Computed values

Compound	Symmetry	Case	Theory	Remark	Result	experiment
rhombohedral GeBi2Se4	#166	Ti substituting for Bi, 1 out of 8	rVV10	doubtful: the moment doesn't fit the electron count, so bands are partly filled on this k-mesh	theoretical widest gap near the Fermi level 0.622 eV; theoretical gap between filled and empty levels 0.000 eV	-
orthorhombic AlGaPdRu	#47	neutral Ru-on-Al antisite, 32-atom supercell, referenced to the pure elements	GGA-PBEsol	-	defect formation energy 3.23 eV	-
monoclinic Mn2SrF6(010) surface	#12	8.1 Å thick film	r²SCAN+rVV10	not the ground state	ionization energy 4.90 eV	-
rhombohedral Al2CuNi(11-20) surface	#160	8.2 Å thick film	GGA-PBEsol	-	density of states within about 0.2 eV of the Fermi level 0.557 states/eV per atom	-
GaAl4N5	Immm	-	DFT-LDA	-	mean electron mass 0.52 m_e	-
trigonal In2PdRh3Y2	#156	neutral Y-on-In antisite (next to 6 Rh), 32-atom supercell, referenced to the pure elements	optB86b-vdW	doubtful: it includes the strain energy of another functional's geometry	defect formation energy -0.52 eV	-
rhombohedral LuKO2(11-20) surface	#166	5.0 Å thick film	HSE06 hybrid DFT	-	electron affinity 1.42 eV	-
trigonal Al3Cu2NiZr3	#157	Zn substituting for Cu, 1 out of 6	r2SCAN meta-GGA	-	lattice constant a 6.532 Å; lattice constant c 3.981 Å; mean distance from the doped site to its 9 nearest neighbours 2.737 Å; change in volume per atom 0.499 %	-
NiAgCu2	R3m	(11-20) surface, 7.9 Å film	HISS	-	net moment 0.24 μB/atom	-
Rb2PdH2	I4/mmm	(001) surface, 12.7 Å film	r²SCAN+rVV10+SOC	-	surface energy 0.17 J/m2	-
Ga4AlP3As2	F222	-	r2SCAN meta-GGA	-	theoretical band gap 1.72 eV	-
tetragonal IrFe5(101) surface	#123	8.0 Å thick film	PET-OMat-S (machine-learned potential)	-	surface energy 2.53 J/m2	-
tetragonal ZnAg2La3(110) surface	#123	10.6 Å thick film	GGA-PBEsol	-	work function 2.87 eV	-
hexagonal Bi3Au3Ba	#176	neutral Bi vacancy, 28-atom supercell, referenced to the pure elements	r2SCAN meta-GGA	-	defect formation energy 0.92 eV	-
anti-ThCr2Si2-type BiLa2O2	-	-	r2SCAN meta-GGA	-	lattice constant a 4.073 Å; lattice constant c 14.23 Å	a = 4.084 Å (powder)
orthorhombic W6V5Ta(001) surface	#71	6.5 Å thick film	r²SCAN+SOC	doubtful: it includes the strain energy of another functional's geometry	surface energy 3.29 J/m2	-
tetragonal La2NTe(001) surface	#129	9.3 Å thick film	WC	-	work function 1.48 eV	-
orthorhombic AlPdY(001) surface	#62	15.3 Å thick film	MS1	-	density of states within about 0.2 eV of the Fermi level 0.607 states/eV per atom	-
ZrCoGa2	Cmcm	(010) surface, 9.4 Å film	HSE06 hybrid DFT	-	work function 3.48 eV	-
tetragonal FeHfGe	#129	neutral Fe-on-Ge antisite, 24 atoms per supercell	r2SCAN meta-GGA	-	density of states within about 0.4 eV of the Fermi level 0.675 states/eV per atom; spin polarisation near the Fermi level -34.26 %; net spin moment of the cell 19.16 μB; largest spin moment on one atom 2.538 μB	-
MgGeO3	-	(110)-oriented film, ~8 Å thick, outermost O replaced by S	GGA-PBEsol	-	electron affinity 5.22 eV	-
monoclinic CdPbBr2I2	#12	2D sheet, layer count 1	PBEsol+D3(BJ)	doubtful	hole mass (harmonic mean over directions) 0.911 m_e	-
tetragonal Rh5NbMg4	#123	-	HSE12	-	density of states within about 0.4 eV of the Fermi level 0.301 states/eV per atom	-
AlB2-type Ga2Ba(11-20) surface	-	17.5 Å thick film	vdW-DF-cx	doubtful: it includes the strain energy of another functional's geometry	surface energy 1.03 J/m2	-